DFT results

formula & symmetry & experiment & functional & remark & result \\
\hline
SrAg$_3$F$_6$ & #14 & - & r2SCAN & the magnetic order is undecided & largest atom-resolved magnetic moment 0.54 μ_B; saturation magnetization 0.00 T; energy change from FM to the most stable non-FM ordering -1 meV per magnetic atom \\
Li$_2$CoTi$_3$(PO$_4$)$_6$ & #146 & - & r2SCAN+U & the magnetic order is undecided & largest atom-resolved magnetic moment 3.08 μ_B; saturation magnetization 0.13 T; abs(P(E$_F$)) 84 %; energy change from FM to the most stable non-FM ordering 2 meV per magnetic atom \\
Sc$_4$Mg$_3$Co & #123 & - & r2SCAN & the magnetic order is undecided & largest atom-resolved magnetic moment 1.43 μ_B; saturation magnetization 0.06 T; abs(P(E$_F$)) 32 %; energy change from FM to the most stable non-FM ordering 3 meV per magnetic atom \\
Ti$_2$Ge & #194 & - & r2SCAN+rVV10 & - & largest atom-resolved magnetic moment 0.39 μ_B; saturation magnetization 0.00 T; abs(P(E$_F$)) 0.00 %; energy change from FM to the most stable non-FM ordering -6 meV per magnetic atom \\
Ba$_2$Co(SeO$_3$)$_3$ & #2 & - & r2SCAN+U & - & largest atom-resolved magnetic moment 2.60 μ_B; saturation magnetization 0.00 T; energy change from FM to the most stable non-FM ordering -1 meV per magnetic atom \\
ThMn6Ga2Sn4 & P6/mmm & - & r2SCAN & the magnetic order is undecided & largest atom-resolved magnetic moment 3.71 μ_B; saturation magnetization 0.99 T; abs(P(E$_F$)) 39 %; energy change from FM to the most stable non-FM ordering 1 meV per magnetic atom \\
hexagonal SmCo3B2 & P6/mmm & saturation moment per atom = 0.02 μB & r2SCAN & 4f moments left out & largest atom-resolved magnetic moment 0.68 μ_B; saturation magnetization 0.00 T; abs(P(E$_F$)) 0.00 %; energy change from FM to the most stable non-FM ordering -21 meV per magnetic atom \\
CePt3B & P4mm & - & r2SCAN & the magnetic order is undecided & largest atom-resolved magnetic moment 0.86 μ_B; saturation magnetization 0.13 T; abs(P(E$_F$)) 65 %; energy change from FM to the most stable non-FM ordering 1 meV per magnetic atom \\
CuZnW2O8 & P1 & - & r2SCAN+U & - & largest atom-resolved magnetic moment 0.74 μ_B; saturation magnetization 0.00 T; energy change from FM to the most stable non-FM ordering -2 meV per magnetic atom \\
CoNb$_2$O$_6$ & #60 & - & r2SCAN+U & the magnetic order is undecided & largest atom-resolved magnetic moment 2.61 μ_B; saturation magnetization 0.34 T; energy change from FM to the most stable non-FM ordering 0.0 meV per magnetic atom \\
Cs$_3$FeBr$_5$ & #140 & - & r2SCAN & the magnetic order is undecided & largest atom-resolved magnetic moment 3.43 μ_B; saturation magnetization 0.13 T; energy change from FM to the most stable non-FM ordering 0.0 meV per magnetic atom \\
Cr$_2$F$_5$ & #15 & ordered moment = 3.59 μB (for Cr, 2 K, neutron powder diffraction) & r2SCAN+rVV10 & - & largest atom-resolved magnetic moment 3.02 μ_B; saturation magnetization 0.00 T; energy change from FM to the most stable non-FM ordering -10 meV per magnetic atom \\